First-principles data

MnCdTe2 [Cm, no. 8]; PBE; largest local spin magnetic moment μ_spin 4.152 μB
Li2Mn3VO8 [C2/m]; PBE; largest local spin magnetic moment μ_spin 3.052 μB
GdAsO3 [P21/c]; PBE+U; largest local spin magnetic moment μ_spin 6.840 μB
VSnS4 [P3m1], -2.25% biaxial strain in the (0001) plane, other dimensions held; PBE+D3(BJ); largest local spin magnetic moment μ_spin 1.045 μB; E_strain 12.12 meV/atom; average of the two in-plane principal stresses (tension taken as positive) -4.346 GPa
TiBiFe2O6 [R3]; HSEsol; largest local spin magnetic moment μ_spin 4.104 μB
iron vanadate (FeVO4) [Cmcm, no. 63], +2.25% shear deformation between [001] and [010]; PBE (remark: not the ground state); largest local spin magnetic moment μ_spin 3.965 μB; E_strain 1.123 meV/atom; σ_shear 1.304 GPa; vs observed: unstrained FeVO4 (P-1): ordered moment = 4.51 μB (for Fe, the largest of three sites, along the ellipse's major axis, at 2 K, by neutron diffraction)
copper cobalt tin sulfide (Cu2CoSnS4) [Fmm2, no. 42]; PBE+U; largest local spin magnetic moment μ_spin 2.393 μB
copper gallium oxide (CuGaO2) [P3m1, no. 156]; HSEsol; largest local spin magnetic moment μ_spin 0.093 μB
BaNi2P2O8 [R-3], +1.5% biaxial strain in the (10-10) plane; vdW-DF-cx; largest local spin magnetic moment μ_spin 1.548 μB; vs observed: unstrained BaNi2P2O8 (R-3): ordered moment = 2 μB (for Ni, 4.2 K, neutron diffraction)
AgV2SrO6 [Cmmm, no. 65]; PBE+U; largest local spin magnetic moment μ_spin 0.730 μB
NiFeSrO4 [Cm, no. 8]; PBE+U; largest local spin magnetic moment μ_spin 4.140 μB
lepidocrocite (HFeO2) [Cmcm]; r2SCAN (remark: not the ground state); largest local spin magnetic moment μ_spin 4.176 μB; vs observed: HFeO2 (α (goethite), Pnma): ordered moment = 4 μB (for Fe)
Co2MnCs3F9 [P6_3/mmc, no. 194]; PBE+U; largest local spin magnetic moment μ_spin 4.660 μB
vanadium dioxide (VO2) [P3_121, no. 152]; PBE (remark: doubtful: differences from other cells or methods may come from unequal k-meshes, smearings or other settings); largest local spin magnetic moment μ_spin 0.758 μB
Mn3Cr2B2 [C2/c, no. 15]; PBE; largest local spin magnetic moment μ_spin 0.000 μB
FeMg3Si2O8 [Pmc2_1, no. 26]; PBEsol; largest local spin magnetic moment μ_spin 3.572 μB
AlFeBi2O6 [C2/m, no. 12], under an applied pressure of 8 GPa; HSE03 (remark: doubtful: the k-mesh, or the interpolation on it, may be too coarse); largest local spin magnetic moment μ_spin 1.847 μB
ZnCr2O4 [Fd-3m], spins ferromagnetic; HSE03; largest local spin magnetic moment μ_spin 2.471 μB
Mn2Sr3O6 [R-3c, no. 167]; PBE+U; largest local spin magnetic moment μ_spin 4.540 μB
manganese dioxide (MnO2) [Pnnm, no. 58]; LDA (remark: not the ground state); largest local spin magnetic moment μ_spin 2.900 μB; vs observed: MnO2 (rutile, P42/mnm): ordered moment = 2.34 μB (for Mn, neutron scattering)
lacunar spinel GaV4S8 [F-43m, no. 216], +2.4% [001] uniaxial strain, lateral dimensions fixed; PBE; largest local spin magnetic moment μ_spin 1.214 μB; E_strain 3.668 meV/atom; σ_uniaxial (tensile > 0) 2.779 GPa; vs observed: unstrained GaV4S8 (rhombohedral lacunar spinel, R3m): ordered moment = 0.22 μB (for V, 1.5 K, powder neutron diffraction)
VAl3O6 [R3], -3% biaxial strain in the (0001) plane, other dimensions held; PBEsol; largest local spin magnetic moment μ_spin 1.804 μB
MnMgSe2 [P-4m2, no. 115], under an applied pressure of 0.5 GPa; PBE+U; largest local spin magnetic moment μ_spin 4.520 μB
VTiO4, 2D slab; PBEsol (remark: doubtful); largest local spin magnetic moment μ_spin 0.919 μB
Pd2MnSb [Fm-3m, no. 225], with the lattice vectors of MnNi2Sb; PBEsol; largest local spin magnetic moment μ_spin 3.483 μB
Fe3Ta4O13 [Cm]; r2SCAN; largest local spin magnetic moment μ_spin 3.560 μB
InCoCu2F7 [Imma, no. 74]; PBE+U; largest local spin magnetic moment μ_spin 2.800 μB
NiKSi2O6 [C2/c, no. 15]; PBE+U; largest local spin magnetic moment μ_spin 1.700 μB
Cr3PO7 [R3m, no. 160]; PBE+U; largest local spin magnetic moment μ_spin 2.970 μB
FeAuOS [R3m, no. 160], (0001) biaxial strain, ε = -1.2%; r2SCAN; largest local spin magnetic moment μ_spin 1.916 μB
CoLi2F5 [C2/c, no. 15]; r2SCAN; largest local spin magnetic moment μ_spin 3.230 μB
CoNiF4 [Cmmm]; LAK; largest local spin magnetic moment μ_spin 2.763 μB